AgCa<sub>2</sub>LiCl<sub>6</sub> (R3, rhombohedral), pressurized to 0.5 GPa by N12 => electron effective mass 0.57 mₑ
ZrPdAg (I4mm) by DFT-HSE06 => E<sub>f</sub> -0.55 eV/atom
LaAg5S4 (C2/m) by PET-OMAD-S (machine-learned potential) => E<sub>f</sub> -0.52 eV/atom
AlY<sub>4</sub>LaO<sub>9</sub> (Cm, monoclinic) by DFT-r2SCAN => volume 13.8 Å³ per atom
MoV<sub>2</sub>TaO<sub>6</sub> (R3, rhombohedral), +1.6% equibiaxial strain in (0001), other strain components zero by DFT-r2SCAN => N(E) within ~0.2 eV of E<sub>F</sub> 0.278 states/eV per atom, spin polarization near E<sub>F</sub> -64.03 %, maximum spin magnetic moment on a single atom 1.877 μ_B, strain energy per atom 6.694 meV/atom, ⟨σ<sub>∥</sub>⟩ (tension positive) 6.976 GPa
ordered Hg<sub>0.75</sub>Mg<sub>0.25</sub>S (Amm2, orthorhombic) by DFT-r2SCAN (remark: without LO-TO splitting) => highest Γ-point phonon frequency 331 cm-1
AlB2-type WB2 (P6/mmm) by DFT (LDA) => computed electronic band gap 0.00 eV [measured: WB2 (P63/mmc): band gap = 0 eV (metallic, no gap)]
MnSnGe (I4mm) by DFT-r2SCAN => avg. NN distance r<sub>NN</sub> 2.676 Å, lattice parameter a 3.366 Å, c lattice constant 10.17 Å, Sn-site bond length averaged over the 10 nearest neighbours 3.129 Å
Au<sub>4</sub>HfScSi<sub>2</sub> (Amm2, orthorhombic) by r²SCAN+SOC => N(E) within ~0.2 eV of E<sub>F</sub> 0.273 states/eV per atom
InWBa<sub>2</sub>O<sub>6</sub> (Fm-3m, cubic) by LDA (VWN) (remark: doubtful: the average over energy may be far from the value at the Fermi level itself, and can even change the other way) => N(E) within ~0.2 eV of E<sub>F</sub> 0.768 states/eV per atom
PdNiRh<sub>4</sub>Zr<sub>2</sub> (Cmmm, orthorhombic) by PET-OMat-S (machine-learned potential) => lowest optical-branch frequency at the BZ center (negative for an imaginary mode) 111.9 cm-1
Ga<sub>2</sub>Co<sub>4</sub>TaMg (P4/mmm, tetragonal), ε_[110] = +2.25%, uniaxial by DFT-r2SCAN => N(E) within ~0.2 eV of E<sub>F</sub> 0.480 states/eV per atom, spin polarization near E<sub>F</sub> 44.83 %, maximum spin magnetic moment on a single atom 0.556 μ_B, strain energy per atom 2.918 meV/atom, σ (uniaxial, tension positive) 3.184 GPa
Ag3Cu4 (I4/mmm) by PET-OMat-S (machine-learned potential) => bulk modulus B 111 GPa
Ru<sub>5</sub>Ir (Cmmm, orthorhombic), (001) biaxial strain, ε = -1% by PET-OMAD-S (machine-learned potential) => strain energy per atom 5.377 meV/atom, ⟨σ<sub>∥</sub>⟩ (tension positive) -6.505 GPa
ThK<sub>4</sub>Se<sub>4</sub> (C2/m, monoclinic) by DFT-PBEsol (remark: without LO-TO splitting) => highest Γ-point phonon frequency 169 cm-1
Cr2TaNbC4 (Cmmm) by HISS (remark: doubtful: it includes the strain energy of another functional's geometry) => energy per atom referenced to the P2/m atomic arrangement 5.348 meV/atom
SnZnMn<sub>6</sub> (Pm, monoclinic), pressurized to 8 GPa by HISS => computed electronic band gap 0.00 eV
Al<sub>3</sub>NiRu<sub>2</sub> (P4/mmm, tetragonal), +1.6% strain along [001], no Poisson relaxation by DFT-r2SCAN => avg. NN distance r<sub>NN</sub> 2.553 Å, shortest Al nearest-neighbour distance 2.539 Å, maximum first-shell Al–neighbour separation r<sub>max</sub> 2.976 Å
CuPt<sub>4</sub>U (F-43m, cubic) by DFT-PBEsol (remark: doubtful: the cells may be in different spin or electronic states, so their differences needn't come from the stated change) => E<sub>f</sub> -0.42 eV/atom
Se<sub>2</sub>S (P2<sub>1</sub>, monoclinic), (001) biaxial strain, ε = -2.4% by r²SCAN+D3(BJ) (remark: doubtful: it relaxed to a cell whose proportions differ from the given one's by over 8%) => electron effective mass 0.41 mₑ
Ga<sub>2</sub>BPAs<sub>2</sub> (Imm2, orthorhombic), (001) biaxial strain, ε = +1% by vdW-DF-cx => hole effective mass m<sub>h</sub>* harmonically averaged over directions 0.168 mₑ
H<sub>4</sub>SnNCl<sub>3</sub> (R3, rhombohedral) by PBEsol+D3(BJ) (remark: doubtful: it relaxed to a cell whose proportions differ from the given one's by over 8%) => hole effective mass m<sub>h</sub>* harmonically averaged over directions 0.269 mₑ
Hf2WS2Se4 (Cm) by rev-vdW-DF2 => E<sub>f</sub> -1.06 eV/atom
TlY<sub>3</sub> (Pm-3m, cubic), (111) biaxial strain, ε = +0.75% by DFT-r2SCAN (remark: without LO-TO splitting) => highest Γ-point phonon frequency 169 cm-1
Sn<sub>3</sub>Cu<sub>6</sub>AgNi<sub>2</sub> (Imm2, orthorhombic) by DFT-r2SCAN => N(E) within ~0.4 eV of E<sub>F</sub> 0.374 states/eV per atom
Pt<sub>2</sub>Co<sub>3</sub>Mo<sub>3</sub> (Pmm2, orthorhombic) by SevenNet-l3i5 (machine-learned potential) (remark: without LO-TO splitting) => highest Γ-point phonon frequency 256 cm-1
CSe<sub>2</sub> (P4<sub>2</sub>/mnm, tetragonal), pressurized to 1.5 GPa by DFT-HSE06 => computed direct gap E<sub>g</sub>,dir 2.486 eV
tetrataenite (FeNi) by M06-SX => computed electronic band gap 0.00 eV
SnCd<sub>4</sub>Se<sub>5</sub> (I-4, tetragonal) by mBJ (remark: doubtful) => hole effective mass m<sub>h</sub>* harmonically averaged over directions 6.258 mₑ
Zr3TiC2Ga2 (P3m1) by DFT-r2SCAN => calculated density 6.217 g/cm³, avg. NN distance r<sub>NN</sub> 2.413 Å, lattice parameter a 3.272 Å, c lattice constant 13.97 Å, Ga-site bond length averaged over the 12 nearest neighbours 3.109 Å
MoPt2-type Ni<sub>2</sub>V by DFT (LDA) => N(E) within ~0.2 eV of E<sub>F</sub> 0.855 states/eV per atom, average electron speed at the Fermi level 3.506 10⁵ m/s
Ga<sub>5</sub>NiMn<sub>4</sub> (P4/mmm, tetragonal), at the lattice parameters of Mn<sub>4</sub>NiAl<sub>5</sub> by LAK => net magnetic moment μ 1.25 μ_B/atom